Computed values

| Compound | Space group | System | Functional | Result | measured |
|---|---|---|---|---|---|
| Sn$_{3}$Zn$_{3}$As$_{4}$ | P$\bar{4}$2m | at 0.5 GPa | PBE | cell parameter a 6.431 Å; cell parameter along the c axis 6.358 Å; ρ$_{calc}$ 5.380 g/cc; mean distance to the closest neighbouring atom 2.702 Å; smallest first-neighbour distance of zinc 2.581 Å; longest Zn–X distance (X = first-shell neighbor) 2.630 Å | - |
| InI | Cmcm | - | r²SCAN | cell parameter a 4.880 Å; lattice constant b 12.89 Å; cell parameter along the c axis 4.817 Å; ρ$_{calc}$ 5.299 g/cc; mean distance to the closest neighbouring atom 3.222 Å | a = 4.75, b = 12.76, c = 4.91 Å (diffraction, on the paper's own axes), density 5310 kg/m³ |